DFT results

lanthanum cadmium germanide La2Cd2Ge (Cmcm), +1.5% uniaxial strain along [100] by PBEsol → V/N 27.4 A^3/atom
hafnium zirconium silicide HfZr3Si8 (Cm), Imm2 order by PBEsol → V/N 16.2 A^3/atom
titanium aluminum oxide TiAlO3 (Pnma), -3% uniaxial strain along [010] by SevenNet-0 (machine-learned potential) → V/N 9.1 A^3/atom
indium oxide In2O3 (Cmc21), +3% biaxial strain in the (001) plane by HSE06 → V/N 20.3 A^3/atom [lab value: unstrained In2O3 (R-3c): volume = 12.61 Å³/atom (diffraction)]
copper germanide Cu3Ge (Pm-3m) by MACE-MPA-0 (machine-learned potential) → V/N 12.9 A^3/atom
LiSeAsS (Cm) by HSE06 → V/N 20.4 A^3/atom
hafnium tantalum titanium oxide HfTaTi2O8 (C2/m) by MACE-MPA-0 (machine-learned potential) → V/N 11.6 A^3/atom
Ga5In2PSb6 (R3m), at 1.5 GPa by r²SCAN → V/N 28.6 A^3/atom